Computed values

formula; space group; system; experiment; theory; result
rock-salt TiN; Fm-3m; +3.6% uniaxial strain along [001]; unstrained TiN (fcc, Fm-3m): resistivity 21.7 μΩ cm (293 K); r²SCAN; bulk resistivity at room temperature 21.3 μΩ cm
NaTlO2; R-3m; -; a = 3.35, c = 16.5 Å (powder, diffraction); GGA-PBEsol; "unit cell dimension a 3.368 angstrom; unit-cell parameter c 16.48 angstrom; ρ 7.982 g/cc; average nearest-neighbor distance 2.344 angstrom; minimum first-shell distance around Na 2.460 angstrom; largest Na–ligand distance in the first coordination shell 2.460 angstrom"
Ca2Bi; I4/mmm; -; -; GGA-PBEsol; "second-order elastic constant C44 21.19 GPa; Poisson's ratio νH in the Hill approximation 0.210; polycrystalline longitudinal sound velocity 3.663 km/s; isotropic aggregate VS 2.219 km/s; elastic Debye temperature θD 229.6 K"
kotulskite (PdTe); P63/mmc; -; -; RPBE+SOC; "density of electronic states g(E) within roughly 0.2 eV on either side of the Fermi level 0.504 states/eV per atom; ⟨vF⟩ 5.507 10⁵ m/s"